* KAgF<sub>2</sub> (#141): DFT-r2SCAN net magnetization 0.00 Bohr magnetons per atom
* ordered Mg<sub>0.5</sub>Hg<sub>0.5</sub>Te (#26): DFT-HSE06 calculated direct gap E<sub>g</sub>^dir 1.50 eV
* CsNa2Pb2Cl7 (I4/mmm): DFT-r2SCAN formation energy from the elements -1.75 eV atom⁻¹
* MoNCl<sub>3</sub> (#102): rev-vdW-DF2 calculated band-gap energy 1.46 eV
* PdIn<sub>3</sub> (#63): DFT-r2SCAN formation energy from the elements -0.33 eV atom⁻¹
* ScMgPdCu (#129): DFT-PBEsol net magnetization 0.00 Bohr magnetons per atom
* In<sub>2</sub>S (#164): r²SCAN+rVV10 calculated density 5.85 g/cc, ΔE vs. competing phases 83 meV atom⁻¹, cohesive energy of the solid 3.18 eV atom⁻¹, DOS at E<sub>F</sub> 0.29 per eV per atom [measured: In2S (phase not stated): density 5.87 g/cm³]
* CaTe (#216): DFT-PBE average volume per atom 44.8 Å^3/atom [measured: CaTe (Fm-3m): volume 31.93 Å³/atom (diffraction)]
* N<sub>2</sub>S<sub>3</sub>Cl<sub>2</sub> (#4): r²SCAN+D4 calculated direct gap E<sub>g</sub>^dir 2.02 eV
* CaNiSi (Imm2): DFT-r2SCAN calculated density 4.07 g/cc, ΔE vs. competing phases 125 meV atom⁻¹, cohesive energy of the solid 4.27 eV atom⁻¹, DOS at E<sub>F</sub> 0.45 per eV per atom
* BaMg<sub>5</sub>Sb<sub>4</sub> (#156): HSEsol net magnetization 0.00 Bohr magnetons per atom
* YV2Al4 (I4/mmm): DFT-r2SCAN formation energy from the elements -0.39 eV atom⁻¹
* HfTaCo4 (P4/mmm): DFT-r2SCAN net magnetization 0.00 Bohr magnetons per atom
* TlYI<sub>4</sub> (#14): DFT-r2SCAN calculated density 5.00 g/cc, ΔE vs. competing phases 36 meV atom⁻¹, cohesive energy of the solid 3.19 eV atom⁻¹
* CaAgI<sub>3</sub> (#166): r²SCAN+rVV10 average volume per atom 36.9 Å^3/atom
* CaTi<sub>2</sub>O<sub>5</sub> (#2): DFT-r2SCAN calculated density 3.60 g/cc, ΔE vs. competing phases 5 meV atom⁻¹, cohesive energy of the solid 6.60 eV atom⁻¹
* Rb<sub>2</sub>NaMoF<sub>6</sub> (#225), gap: HSE06, wavelength: 589, thickness: 500: an independent-particle absorption spectrum (r²SCAN, shifted to HSE06's gap) Abbe no. 85.0
* Ba<sub>2</sub>PtH<sub>6</sub> (#139): DFT-HSE06 calculated band-gap energy 2.07 eV
* Cs<sub>2</sub>BiCl<sub>5</sub> (#12): r²SCAN+rVV10 net magnetization 0.00 Bohr magnetons per atom
* Nd2O3 (Cmc21): DFT-r2SCAN calculated density 7.05 g/cc, ΔE vs. competing phases 27 meV atom⁻¹ [measured: Nd2O3 (A, P-3m1): density 7.42 g/cm³]
* KTlO (#12): DFT-PBE average volume per atom 24.8 Å^3/atom [measured: volume 23.41 Å³/atom (diffraction)]
* CsK2Zn3As3 (P-62m): HSEsol calculated band-gap energy 1.01 eV
* S<sub>2</sub>O<sub>3</sub>Cl<sub>3</sub> (#5): r²SCAN+D4 calculated density 2.07 g/cc
* AgMnCl<sub>3</sub> (#161): r²SCAN+rVV10 formation energy from the elements -1.25 eV atom⁻¹